compound & symmetry & system & functional & remark & result & observed \\
\hline
reaction Zn(N(CH3)2)(C2H5)* → Zn(C2H5)* + N(CH3)2* on W(110) & - & - & rev-vdW-DF2 & this method missed its lab check; no saddle, as the path falls straight to the products; the top lies below the separated reactants or products & forward barrier on the proposed reaction coordinate, measured from the adsorbed reactant -0.09 eV; energy of the highest point on the proposed path relative to the gas-phase reactant -2.87 eV & - \\
gaseous MoCl4(OH) & - & name: tetrachloro(hydroxo)molybdenum & binary-encounter-Bethe (BEB) theory on Hartree-Fock orbitals with an ωB97M-V threshold & not checked against measurements; its ionization threshold is unsure; Hartree-Fock's electronic state may differ from DFT's & total EI cross section (10 eV) 0.0701 Å²; total EI cross section (12 eV) 0.383 Å²; total EI cross section (15 eV) 1.85 Å²; total EI cross section (20 eV) 5.89 Å²; total EI cross section (30 eV) 11.5 Å²; total EI cross section (50 eV) 16.3 Å² & - \\
acidic In–N hydrolysis (cluster: InCl$_{2}$(H$_{2}$O)-NH$_{2}$, model for: InN, etchant: aq. H$_{3}$O⁺) & - & microsolvated by 3 additional H2O, c(etchant) = 1 mol/L, bond hydrolysis & r2SCAN-D4/SMD//B3LYP-D4 & this method missed its lab check; the change with temperature is unreliable; the metal has fewer neighbors than in many solids, so may react far more easily than its film; the metal may hold too few waters; ωB97M-V's barriers on metals are below measured ones & log10 of the Eyring rate constant per bond (s⁻¹) at 80 °C and 1 M etchant 3.9; log10 of the Eyring rate constant per bond (s⁻¹) at 160 °C and 1 M etchant 5.5 & - \\
dissociation of adsorbed CH$_{3}$NC(CH$_{3}$)(O)NCH$_{3}$ into adsorbed N,N'-dimethylacetamidinate and O on Ni(111) & - & Me-amd: N,N'-dimethylacetamidinate & harmonic transition-state theory on r2SCAN+rVV10//rev-vdW-DF2 & the same calculation in rev-vdW-DF2 missed its lab check on barriers & base-10 logarithm of the forward reaction rate constant in s⁻¹ at 200 °C 12.2; base-10 logarithm of the forward reaction rate constant in s⁻¹ at 300 °C 12.5; base-10 logarithm of the forward reaction rate constant in s⁻¹ at 400 °C 12.6; lg(k$_{rev}$/s⁻¹) at 300 °C, site-normalised, unit coverages -0.7 & - \\
amorphous Ga-Zn oxide (Ga:Zn = 5:1) & - & Ga atom (neighbours O at 1.91, 1.92, 2.00 and 2.02 Å; nearest metal Ga at 2.87 Å; 1.79 Å from the defect) with the most spin in its sphere at an O vacancy (charge +1; the missing O was bonded to 2 Ga and 1 Zn; nearest metals Ga at 1.8 Å, Ga at 2.1 Å, Zn at 2.4 Å, Ga at 2.8 Å and Ga at 3.2 Å) & HSE06 on r2SCAN geometries & not checked against measurements; a learned potential made the glass; this method's Ga and In couplings were 30 to 70% too small in two measured radicals; the isotropic part lacks core polarization; this form is never the stable one in HSE06 & ⁶⁹Ga isotropic HFC constant 2599 MHz; principal hyperfine parameter A$_{ii}$(⁶⁹Ga), smallest by absolute value 2552 MHz; intermediate-magnitude principal component of the gallium-69 hyperfine interaction 2554 MHz; ⁶⁹Ga hyperfine principal value (largest in magnitude) 2690 MHz & - \\
Mo(110) with half a monolayer of O adsorbed at three-fold hollows in a (2×1) pattern & - & Hf atom (bonded to 4 F, and to 2 O of the surface) of intact adsorbed HfF4, surface coverage 0.89 nm⁻² & r2SCAN on r2SCAN+rVV10 geometries & - & atoms-in-molecules (AIM) charge on Hf in the ground state 2.74 e; final-state Bader charge of Hf, including the core-hole charge 2.83 e; extra electrons in the adsorbate's Bader volumes with the core hole relative to the ground state (overestimate of charge transfer) 0.65 & - \\
gaseous AlH(N(CH3)2)(CH3) & - & - & ωB97X-D3(BJ) & - & molecular dipole moment 0.88 D & - \\
gas-phase reaction W(OEt)6 → WH(OEt)5 + MeCHO & - & - & transition-state theory on r2SCAN-D4//PBE0-D3(BJ) & not checked against measurements & log10 of the high-pressure-limit unimolecular rate constant k∞ in s⁻¹ at 200 °C -10.9; log10 of the high-pressure-limit unimolecular rate constant k∞ in s⁻¹ at 300 °C -6.8; log10 of the high-pressure-limit unimolecular rate constant k∞ in s⁻¹ at 400 °C -3.8 & - \\
bixbyite indium oxide & - & S-for-O substitution ($\mathrm{S_{O}}$), lowest-energy structure taken separately for each charge & DD-r2SCAN & not checked against measurements & lowest principal value of the defect elastic dipole, q = +2, Fermi energy at the valence-band maximum (expansion positive) 10.8 eV; P$_{2}$ (principal elastic dipole components ordered P$_{1}$ ≤ P$_{2}$ ≤ P$_{3}$, positive = expansive), q = +2, E$_{F}$ = E$_{VBM}$ 15.7 eV; largest principal value of the elastic dipole tensor in charge state +2 with the Fermi level at the VBM (positive for lattice expansion) 25.0 eV & - \\
low-density a-InGaZnO$_{4}$ model with ρ = 5.24 g·cm⁻³ & - & Zn atom (bonded to 4 O; to 5 O without the defect; 2.44 Å from the defect) at an O vacancy holding one H (charge +1; as H on metal; the missing O was bonded to 2 In and 2 Zn; nearest metals Zn at 1.7 Å, In at 2.3 Å, Zn at 2.4 Å, In at 2.8 Å and Zn at 4.3 Å) & DFT-r2SCAN & such values missed their lab check; a learned potential made the glass; includes a lasting rearrangement of the glass & ⁶⁷Zn NMR quadrupolar coupling parameter C_Q -26.1 MHz; asymmetry η$_{Q}$ of the quadrupole coupling tensor 0.65 & - \\
gas-phase reaction BMe2I → BMeI + Me & - & - & PBE0-D3(BJ) & - & B-C bond length to the leaving ligand in the reactant 1.554 Å; cumulative Wiberg-Mayer bond order of the leaving ligand to the remaining fragment 1.06; k$_{rel}$ (relaxed force constant) of the bond undergoing dissociation 382 N/m; total Bader charge of the departing ligand in the reactant complex -0.65 e; electronic dissociation energy to unrelaxed fragments 486 kJ mol⁻¹ & - \\
amorphous SiOCN with 11% H (modelled as Si40O40N18C10H14) & - & reaction Si-C + NH3 → Si-NH2 + H-C of one molecule with one Si-C bond, at one 1.88 Å bond picked as typical, with the attacked Si bonded to 2 O, 1 N and 1 C, and the leaving C to 2 H and 2 Si at angles of 106°, 106° and 129° to the bond & r2SCAN+rVV10 & this method missed its lab check on reaction energies; the glass is a bond-switching model & ΔG$_{rxn}$ (25 °C, each gas at 1 bar) 1.48 eV; ΔG$_{rxn}$ (400 °C, each gas at 1 bar) 2.12 eV; ΔG$_{rxn}$ (900 °C, each gas at 1 bar) 2.93 eV & - \\
orthorhombic LuAlB$_{4}$ & #65 & axis convention c < a < b & DFT-r2SCAN & - & a-axis length 7.264 Å; length of lattice vector b 9.249 Å; c lattice constant 3.488 Å & a = 7.289, b = 9.286, c = 3.504 Å (single crystal, 298 K, single-crystal X-ray diffraction, on the paper's own axes) \\
amorphous indium-gallium oxide (1:1 In:Ga) & - & Ga atom (bonded to 4 O; 2.83 Å from the defect) at an O vacancy holding one H (charge +1; as H on metal; the missing O was bonded to 1 In and 2 Ga; nearest metals Ga at 1.8 Å, Ga at 2.2 Å, In at 2.5 Å, Ga at 2.8 Å and In at 3.6 Å) & LAK on r2SCAN geometries & such values missed their lab check; a learned potential made the glass & ⁷¹Ga quadrupolar coupling constant C_Q 30.0 MHz & - \\
MeSO3H adsorbed on dried amorphous SiO2, with strained, exposed Si and 1.4 free OH per nm² & - & coverage 0.69 per nm², reacted: split into CH3SO3 (on Si) and H (on O), 1 O-H bond opened & HSE06-D3//r2SCAN+rVV10 & the same calculation in r2SCAN+rVV10 missed its lab check; one small patch, and a learned potential made the glass; the surface is metastable, as it has a lower form; other products may be lower & adsorption energy of the reacted state relative to the gas-phase molecule (negative if exothermic) -3.16 eV & - \\
elementary step cyclo[C(CCH$_{2}$)CHCH(O)CHCH]* + O* -> cyclo[C(CCH)CHCH(O)CHCH]* + OH* on the Ru(10$\bar{1}$1) surface & - & - & rev-vdW-DF2 & - & breaking C-H bond distance at the TS 1.44 Å; forming H-O bond distance at the TS 1.25 Å; magnitude of the imaginary vibrational wavenumber at the saddle point, slab kept rigid 1540 cm-1; Bader charge on the adsorbate in the transition state (net) -2.00 e; change in forward activation energy on including zero-point energy -0.12 eV & - \\
adsorbed HfCl$_{4}$ on the hydroxylated ($\bar{1}$11) surface of monoclinic HfO$_{2}$, with 2.3 terminal and 2.3 bridging OH groups per nm² & - & coverage 0.76 per nm², reacted: split into HfCl3 (on Hf and O) and Cl (on Hf), 1 Hf-Cl bond opened & rev-vdW-DF2//r2SCAN+rVV10 & not checked against measurements; other products may be lower & adsorption energy of the reacted state relative to the gas-phase molecule (negative if exothermic) -2.60 eV & - \\
H-terminated Si(110) except at the reaction site & - & reaction AsH2C(CH3)3(g) → AsHC(CH3)3* + H* (dissociative adsorption) at two bonded surface atoms (bare Si and bare Si), 1.25 nm² slab cell & HSE06-D3(BJ)//r2SCAN+rVV10 with a ωB97M-V cluster correction & r2SCAN+rVV10 missed its lab check on barriers & activation energy with respect to the adsorbed reactant 0.87 eV; apparent activation energy (TS relative to the separated reactants) -0.47 eV; activation energy for the back reaction 1.87 eV & - \\
isolated slab with 6 metal-atom layers built from bulk P21/c ZrO$_{2}$ in the (100) orientation & - & HF adsorbed on both faces, 1 per 28 Å² on each & r2SCAN+rVV10 & not checked against measurements; sensitive to the arrangement of H & absolute difference in E$_{vac}$ between the top and bottom surfaces 0.00 eV; IP − IP_bare (each from the bulk valence band edge and averaged over both faces) 0.45 eV & - \\
pristine α-Al$_{2}$O$_{3}$(0001) & - & surface Al atom (bonded to 3 O, and to Cl of the adsorbate; 0.5 Å above the adsorbate-free surface's top heavy atom) beside reacted Cl2 (split into Cl (on O) and Cl (on Al)), surface coverage 0.73 nm⁻² & PBEsol ΔSCF on r2SCAN+rVV10 geometries & its lab check passed, but had no case like this; other products may be lower & Al 2p3/2 binding energy shift relative to the substrate peak -0.79 eV & - \\
(0001) surface of cobalt with all fcc hollow sites occupied by hydrogen atoms & - & HfCl4 adsorbed, 0.84 nm² supercell, gas pressure 10 Pa & transition-state theory on rev-vdW-DF2//r2SCAN+rVV10 & not checked against measurements; another reaction may be faster & common logarithm of the fraction of sites occupied by the intact molecule at equilibrium at 250 °C, disregarding reactions -9.1 & - \\
an isolated pair of neutral Cl and La atoms & - & lowest electronic state found, spin-unrestricted & scalar-relativistic r2SCAN & - & ⟨S²⟩ value at R = 1.2 Å 6.01; ⟨S²⟩ value at R = 1.3 Å 1.01; ⟨S²⟩ value at R = 1.4 Å 2.01; ⟨S²⟩ value at R = 1.5 Å 2.01; ⟨S²⟩ value at R = 1.6 Å 2.00; ⟨S²⟩ value at R = 1.8 Å 0.00 & - \\
CH$_{2}$OH* -> HCHO* + H* on RhSi(011) with the MnP structure, Si-terminated, in the b < a < c setting & - & - & optB88-vdW//rev-vdW-DF2 & the same calculation in rev-vdW-DF2 missed its lab check & forward activation barrier from the adsorbed reactant 0.69 eV & - \\
amorphous Si3N4 with 4.3 NH2 and 4.3 NH per nm² & - & reaction [C4H7O2]* + Ru(tmm)(CO)3 → [C4H7O2]Ru(tmm)(CO)2* + CO (Ru(tmm)(CO)3 = tricarbonyl(trimethylenemethane)ruthenium) at a full inhibitor layer of butanoic acid (bound by nPrCOOH + NH2* → C4H7O2* + NH3; 4.3 per nm²), 1.16 nm² cell, gas at 10 Pa & transition-state theory on ωB97M-V//r2SCAN+rVV10 & not checked against measurements; its edge-sharing tetrahedra may be unusually reactive; one patch of a glass that a learned potential made; the slab has a lower form; with estimated vibrations & lg(r$_{net}$ / s⁻¹) per site, competing pathways excluded, T = 150 °C -18.0; lg(r$_{net}$ / s⁻¹) per site, competing pathways excluded, T = 250 °C -14.6; lg(r$_{net}$ / s⁻¹) per site, competing pathways excluded, T = 350 °C -12.3 & - \\
the aqueous equilibrium [Zn(H2O)6]²⁺ + C2O4²⁻ ⇌ [Zn(C2O4)(H2O)4] + 2 H2O & - & ligand, in any protonation state: oxalate & ωB97M-V/SMD//B3LYP-D4 with no outer waters & this method missed its lab check; the method's mean absolute error on like measurements is 8.1 log units & log₁₀ K$_{bind}$ (25 °C) 13.4; Δ$_{r}$G⦵(25 °C) -76.5 kJ mol⁻¹ & - \\
polar orthorhombic (Pca21) HfO2 with Y on 6.25% of the cation sites and compensating vacancies on 1.56% of the O sites & - & (111) film at +2% biaxial strain, one quasi-random Hf30Y2O63 cell, single domain, axis 1 the long one and 3 along the polarization as counted from fluorite & r2SCAN+rVV10 & not checked against measurements & d$_{33}$,f along the film normal -0.10 pm/V & - \\
Sc/Ta co-doped tetragonal ZrO$_{2}$ (P42/nmc) with 6.25% Sc and 6.25% Ta on the cation sites & - & fully relaxed, single Zr$_{28}$Sc$_{2}$Ta$_{2}$O$_{64}$ SQS & HSE06 on r2SCAN+rVV10 geometries & not checked against measurements & calculated VBM–CBM gap (counting any defect levels) 5.53 eV & - \\
nitrogen substituting for oxygen in amorphous indium gallium zinc oxide (In:Ga:Zn = 3:1:2) & - & at an O site originally bonded to Zn at 1.94 Å, Ga at 1.95 Å, Zn at 2.06 Å, In at 2.24 Å & DD-PBE0 & a learned potential made the glass; not checked against measurements, and a related check on crystals missed; one site in one model; may include the glass's own relaxation & E$_{CBM}$ - E(-/+) 1.08 eV; E(-/+) - E$_{VBM}$ 1.79 eV & - \\
wurtzite AlN & P63mc & B on Al's site next to interstitial H, charge +1, atom: N with 1 B at 1.53 Å and 3 Al at 1.95 to 1.99 Å, 1.5 Å from the defect & HSE06 ΔSCF on r2SCAN geometries & such values missed their lab check & ΔBE(N 1s) vs. defect-free bulk 1.39 eV & - \\
Mo2C & Pbcn & interstitial Co & PBEsol on r2SCAN geometries & not checked against measurements & Co defect formation energy (reference: elemental bulk Co) 3.29 eV & - \\
InP(110) clean surface & - & reaction HfCl4 → HfCl3* + Cl* (dissociative adsorption), 1.47 nm² slab cell & RPBE//r2SCAN+rVV10 & not checked against measurements & reactant adsorption energy (negative if bound) -0.06 eV; E(product) − E(separated reactants) 0.30 eV & - \\
proton bound to O at the 180° domain wall on (100) in tetragonal BaTiO3 & - & coherently strained on SrTiO$_{3}$, defect in the +1 charge state at (0, 0.5, 0.5) of the non-polar reference cell, areal defect density on the wall 1/65 Å⁻², flat-wall migration & PBEsol on r2SCAN+rVV10 geometries & not checked against measurements & domain-wall propagation barrier in the absence of the defect, at equal wall area 0.307 eV & - \\